Computed values

Compound, Space group, Functional, Atomic volume [Å³ per atom], lab value
Ga2Al2PSb3, Pmm2, DFT (PBEsol), 26.5, -
Ti2Pt3, Cmcm, MACE-MPA-0 (machine-learned potential), 15.8, -
HfZrNb2N4, P3m1, DFT (PBEsol), 11.0, -
Hf2WGa2, P4/mbm, DFT (PBEsol), 17.3, -
Zr4Al, I4/m, DFT (r2SCAN), 21.7, -
Bi3O4I, P4/mmm, hybrid DFT (HSE06), 19.1, -
Mg4ZnSTe4, P1, r2SCAN+rVV10, 29.9, -
Ti2Ru3Sb2, R3m, DFT (PBEsol), 16.5, -
Zr2TiPtS8, P2/m, r2SCAN+D3(BJ), 20.8, -
La3ScAs4Te4, Pm, MACE-MPA-0 (machine-learned potential), 27.5, -
rutile-type RuO2, -, DFT (PBEsol), 10.3, volume 10.46 Å³/atom (diffraction)
CsPS3, Immm, MS1, 33.8, -
NiCu3Ru5, Imm2, DFT (r2SCAN), 12.6, -
Ag3AuAl4O8, Imm2, SevenNet-l3i5 (machine-learned potential), 11.5, -
TaIr2RuSi2, I4mm, rev-vdW-DF2, 13.9, -
Na2LiCoH6, Fm-3m, DFT (PBEsol), 8.5, -
Ag4SiGeSe2Te4, Cm, DFT (PBEsol), 27.8, -
PrSF, P4/nmm, PET-OMat-S+D3(BJ) (machine-learned potential), 18.1, volume 18.13 Å³/atom (diffraction)
SrZnBiF, P4/nmm, DFT (r2SCAN), 22.8, -
Hg2SnGeAs2P2, C2, MACE-MPA-0+D3(BJ) (machine-learned potential), 25.1, -
NaCl-type ZnSe, -, MACE-MPA-0 (machine-learned potential), 19.2, ZnSe (F-43m): volume 22.76 Å³/atom (diffraction)
columbite TiO2, -, SevenNet-l3i5+D3(BJ) (machine-learned potential), 10.3, TiO2 (P42/mnm): volume 10.38 Å³/atom (diffraction)
Y3NpSb4, Pm-3m, PET-OMat-S (machine-learned potential), 30.1, -
Zr8GaCo3, P422, DFT (PBEsol), 18.1, -